Computed values

Cs3RbCl4 (Cmmm), +2% biaxial strain in the (001) plane, other dimensions held by HSE06@PBE -> computed VBM–CBM gap 6.01 eV
SrCaO<sub>2</sub> (strontium calcium oxide) (P-6m2), uniaxially strained by +1% along [1-100] by PBE0@PBE -> computed VBM–CBM gap 5.64 eV
intermetallic TiTa<sub>2</sub>Co<sub>9</sub> (P4/mmm), 2.5 GPa by LAK -> computed VBM–CBM gap 0.00 eV
Co2NiSi6 (P-3m1), -3.6% biaxial strain in the (0001) plane by PBEsol -> computed VBM–CBM gap 0.00 eV
Ba<sub>2</sub>BiTaO<sub>6</sub> (barium bismuth tantalum oxide) (Pmm2), (100) plane strained biaxially by +4.5% by PBE -> computed VBM–CBM gap 2.07 eV [expt.: Ba2BiTaO6 (R-3): band gap 3.2 eV (film, 40 nm, optical absorption)]
ScBN<sub>2</sub> (P3m1), 5 GPa by HSEsol -> computed VBM–CBM gap 2.96 eV
SnSi<sub>3</sub>Ge<sub>4</sub> (P-43m) by GW (G0W0@PBE) -> computed VBM–CBM gap 0.73 eV
cubic Bi₂TiAlO₆ (#225) by PW91 -> computed VBM–CBM gap 0.00 eV